MoTi2Si6 (space group C222), Fe replacing Mo (Fe_Mo), 1/4 substitution
functional: PBE
ΔE_sub: 1.35 eV

Co3Ti3GeSi2 (space group P31m)
functional: r²SCAN
density of electronic states g(E) within roughly 0.4 eV on either side of the Fermi level: 0.655 states/eV per atom

ordered Hf0.75Zr0.25N (space group P4/mmm), neutral antisite Zr on the Hf sublattice (Zr_Hf) (site 2 of 2), 32-site supercell
functional: r²SCAN
density of electronic states g(E) within roughly 0.4 eV on either side of the Fermi level: 0.307 states/eV per atom

Al2CuCo (space group P4/mmm)
functional: PBEsol
aggregate compressional wave velocity VP: 6.348 km/s
transverse wave speed cT in a polycrystalline solid: 3.422 km/s
θD from elastic constants: 496.0 K

Si2GeN4 (space group P21/m), C replacing N (C_N) (site 4 of 4), 1/16 substitution
functional: PBE+D3(BJ)
remark: doubtful: it includes the strain energy of another functional's geometry
ΔE_sub: 3.46 eV

Ga3AlIn2Sb2As4 (space group C2)
functional: PET-OMAD-S+D3(BJ) (machine-learned potential)
compression modulus: 60 GPa

BaCl2 (space group P-62m), (10-10) surface, thickness t = 6.9 Å
functional: PBE0@PBE
E_vac − E_CBM: 1.46 eV

IrAg (space group P4/mmm)
functional: PBE
remark: doubtful
density of electronic states g(E) within roughly 0.4 eV on either side of the Fermi level: 1.235 states/eV per atom
(ρλ)_avg over directions: 6.016 10⁻¹⁶ Ω m²
(ρλ)_ab: 4.828 10⁻¹⁶ Ω m²
ρλ along the c-axis: 11.85 10⁻¹⁶ Ω m²

TiHfLi2K2N4 (space group I-42m)
functional: PBE
ρ: 3.760 g/cc
mean nearest-neighbour distance: 2.175 angstrom
unit-cell edge length a: 5.183 angstrom
unit-cell edge length c: 12.31 angstrom
mean bond length at the Ti site for 4-fold coordination: 1.973 angstrom
mean bond length at the Hf site for 4-fold coordination: 2.092 angstrom

GeO2 (space group C2221), (110) surface, thickness t = 13.2 Å
functional: PBE
E_vac − E_CBM: 6.16 eV

SnBaS2 (space group P21/c), (010) surface, thickness t = 11.9 Å
functional: LDA
E_surf: 0.29 J/m²

monoclinic HfO2 (space group P21/c)
functional: PBEsol
unit-cell edge length a: 5.077 angstrom
b-axis length: 5.160 angstrom
unit-cell edge length c: 5.244 angstrom
measured: a = 5.117, b = 5.175, c = 5.291 Å (on the paper's own axes)

LiAg2Ge, (110) film, about 9 Å thick, with Pd for the outermost Ag
functional: PBE
E_vac − EF: 4.21 eV

ilmenite TiNiO3
functional: PBEsol
remark: not the ground state
V/N: 9.8 Å3/atom
measured: volume 10.11 Å³/atom (diffraction)

gamma-P3N5
functional: HSE06
calculated band gap Eg: 4.15 eV
measured: P3N5 (amorphous): optical gap 5.1 eV (film, approximate value)

PbSiN2 (space group P3m1), sheet, 1 layer
functional: LDA
remark: doubtful
IP: 6.30 eV

GaIn2AsP2 (space group Cc), (010) surface, thickness t = 6.2 Å
functional: r2SCAN+D3(BJ)
calculated band gap Eg: 0.76 eV

Al2Ga3NP4 (space group R3m), S replacing P (S_P) (site 3 of 4), 6.25% S doping
functional: HSE03
remark: doubtful
net μ_spin per cell: 0.250 μB
largest single-site spin moment (m_max): 0.014 μB

InRbBr4 (space group P21/c)
functional: PBEsol
V/N: 34.2 Å3/atom

Ti4C3N (space group R-3m)
functional: r²SCAN
remark: doubtful: it includes the strain energy of another functional's geometry
enthalpy of formation: -1.29 eV per atom

WN (space group P63mc), (10-10) surface, thickness t = 7.6 Å
functional: PBE
E_vac − EF: 4.33 eV
measured: WN (phase not stated): work function 5 eV (capacitor top electrode material)

3C-SiC (space group F-43m), (110) surface, H-terminated 7.7 Å slab
functional: PBE0@PBE
IP: 6.10 eV

GeSb2Se4 (space group R-3m), neutral antisite Ge on the Se sublattice (Ge_Se) (next to 3 Ge and 3 Se), supercell size: 28 atoms, reference: pure elements
functional: PBEsol
ΔEf: 0.12 eV

MoTi (space group Cmmm), (100) surface, thickness t = 4.8 Å
functional: PBE
density of electronic states g(E) within roughly 0.2 eV on either side of the Fermi level: 1.381 states/eV per atom

Zr2HfN3 (space group P-3m1), (10-10) surface, thickness t = 11.2 Å
functional: PBE
mean nearest-neighbour distance: 2.182 angstrom
slab thickness between the outermost nuclei: 9.880 angstrom
shortest nearest-neighbor distance: 2.032 angstrom

MgCdZn2Te4 (space group Cm), (010) surface, 6.7 Å film
functional: PBE
IP: 5.35 eV

TiKSe2 (space group R3m)
functional: PBEsol
total magnetic moment per atom: 0.21 μB per atom

Mg4GeSiO8 (space group P3m1), Ag replacing Mg (Ag_Mg) (site 2 of 2), 12.5% Ag doping
functional: PBE
unit-cell edge length a: 6.151 angstrom
unit-cell edge length c: 4.913 angstrom
doped-site bond distance d_avg, averaged over the 6 nearest neighbours: 2.342 angstrom
change in cell volume per atom: 3.624 %

VNbMo2O10 (space group P4mm)
functional: MS2
remark: doubtful
density of electronic states g(E) within roughly 0.4 eV on either side of the Fermi level: 0.190 states/eV per atom
near-EF spin polarization: -31.47 %

C2AsPTe, 2D form
functional: PBE
remark: doubtful: it includes the strain energy of another functional's geometry
enthalpy of formation: 0.79 eV per atom

In3AsSb2 (space group Cm), neutral antisite As on the Sb sublattice (As_Sb), (001) biaxial strain ε = +2.25%, 30-atom cell, relative to the pure elements
functional: r²SCAN
ΔEf: -0.17 eV

SnGeSSe (space group Pmc21)
functional: LDA
remark: without LO-TO splitting
ω_max(Γ): 270 1/cm